In experiments on CeH2P2O6 (P-3m1), the volume is 14.28 Å³/atom (293 K, diffraction). We ran MACE-MPA-0+D3(BJ) (machine-learned potential) on CeH2P2O6 (P-3m1) and found that its atomic volume is 15 Å^3/atom. When SrAgCu (P-6m2) is calculated with GGA-PBEsol, the elastic stiffness constant C13 is 33.24 GPa, the elastic stiffness constant C33 is 50.09 GPa, the elastic stiffness constant C44 is 24.65 GPa, the νH is 0.312, the longitudinal sound velocity vl (polycrystalline) is 3.528 km s⁻¹ and the transverse elastic wave velocity in the polycrystal is 1.843 km s⁻¹. We ran HSE on the tetragonal ScAg8(110) surface (I4/mmm, No. 139) (12.2 Å film) and found that its work function φ is 4.0 eV. We ran HISS on orthorhombic SnTeS4 (Pmn2_1, No. 31) and found that its theoretical minimum direct energy gap is 1.700 eV and its directionally averaged hole effective mass (harmonic mean) is 0.653 m₀. When SnZrPtSTe4Se (Cm) is calculated with r²SCAN, the polycrystalline shear modulus in the Voigt-Reuss-Hill approximation is 15.26 GPa, the Young's modulus (Voigt–Reuss–Hill average) is 37.62 GPa, the highest Gamma-point phonon wavenumber of the calculated cell is 365.0 1/cm, the νH is 0.233, the longitudinal sound velocity vl (polycrystalline) is 2.576 km s⁻¹ and the transverse elastic wave velocity in the polycrystal is 1.520 km s⁻¹. We ran GGA-PBEsol on the orthorhombic HfNiGe(010) surface (Pnma, No. 62) (7.7 Å film) and found that its mean density of states in a window of roughly ±0.2 eV centred on EF is 0.834 states/eV per atom. When the (101) surface of Ti4CoSn (P4/mcc) (4.0 Å film) is calculated with GGA-PBEsol, the mean density of states in a window of roughly ±0.2 eV centred on EF is 1.487 states/eV per atom. When the orthorhombic Ta3Pd(100) surface (Cmmm, No. 65) (3.4 Å film) is calculated with HSE12s (remark: doubtful: it includes the strain energy of another functional's geometry), the surface energy is 2.7 J m-2. When tetragonal Sr5Se4Te (I4/m, No. 87) is calculated with r²SCAN+D3(BJ), the ΔEf is -2.3 eV per atom. We ran MGGAC on monoclinic Hf3ZrS7Te (Pm, No. 6) (remark: doubtful: the average over energy may be far from the value at the Fermi level itself, and can even change the other way) and found that its mean density of states in a window of roughly ±0.4 eV centred on EF is 0.089 states/eV per atom. When a (101) film of NiCuIn4 (about 7 Å thick ({111} on the underlying cubic axes), with Al for the outermost In) is calculated with HISS, the theoretical band gap is 0.0 eV. When the Sn_Al defect in tetragonal Sc9ZrAl2 (P4/mmm, No. 123) (1 in 4) is calculated with LDA, the mean density of states in a window of roughly ±0.4 eV centred on EF is 1.369 states/eV per atom. When the trigonal KNaCu2Te2(11-20) surface (P-3m1, No. 164) (11.0 Å film) is calculated with r²SCAN, the valence band maximum below the vacuum level is 4.2 eV. We ran GGA-PBEsol on a neutral Ta-on-W antisite (8-fold site) in Ta5W4Pd (P4/mmm) (40-atom cell) and found that its mean density of states in a window of roughly ±0.4 eV centred on EF is 0.766 states/eV per atom. We ran HSE on the rhombohedral CaPtAl2(11-20) surface (R3m, No. 160) (4.3 Å film) and found that its work function φ is 2.8 eV. When I substituting for Te in AgAlSTe (I212121) (1 in 8) is calculated with r²SCAN, the theoretical maximum bandgap in the neighbourhood of the Fermi energy is 1.092 eV and the theoretical gap between the highest occupied and lowest unoccupied levels is 0.000 eV. In the lab, CaMoO4 (I41/a) shows a band gap of 4.5 eV (tetragonal scheelite, single crystal, optical absorption). We ran TASK on powellite (CaMoO4) and found that its theoretical maximum bandgap in the neighbourhood of the Fermi energy is 4.445 eV and its theoretical gap between the highest occupied and lowest unoccupied levels is 4.445 eV. We ran PBE0 on the neutral Ga_In defect (site 1 of 3) in triclinic In3Ga2P4Sb (P1, No. 1) (40-atom cell) and found that its theoretical maximum bandgap in the neighbourhood of the Fermi energy is 1.815 eV and its theoretical gap between the highest occupied and lowest unoccupied levels is 1.815 eV. We ran r²SCAN+D3(BJ) on I substituting for Se (6-fold site) in Bi3Se4 (R-3m) (1 in 16) and found that its mean density of states in a window of roughly ±0.4 eV centred on EF is 0.411 states/eV per atom. We ran HSE on a (001) slab of LaRhAl2 (about 11 Å thick (on the ordered crystal's own axes), with Sn for the outermost Al) and found that its work function φ is 4.1 eV. We ran PET-OMat-S (machine-learned potential) on the Ti_V defect in orthorhombic HfVGa (Imma, No. 74) (1 in 12) and found that its substitution energy E_sub is -0.1 eV. Experiment gives CdI2 (P63mc) a band gap of 3.47 eV (an indirect gap, at an unstated temperature, from the absorption edge). When 8H-CdI2 (P3m1) is calculated with DD-RSH-CAM, the theoretical maximum bandgap in the neighbourhood of the Fermi energy is 3.974 eV and the theoretical gap between the highest occupied and lowest unoccupied levels is 3.974 eV. When the monoclinic AgH3NBr(010) surface (P2_1/m, No. 11) (8.9 Å film) is calculated with r²SCAN+D3(BJ)-ATM, the electron affinity is 2.5 eV. When the hexagonal Mg6ZnIn2(10-10) surface (P-62m, No. 189) (14.0 Å film) is calculated with GGA-PBEsol, the mean density of states in a window of roughly ±0.2 eV centred on EF is 0.452 states/eV per atom.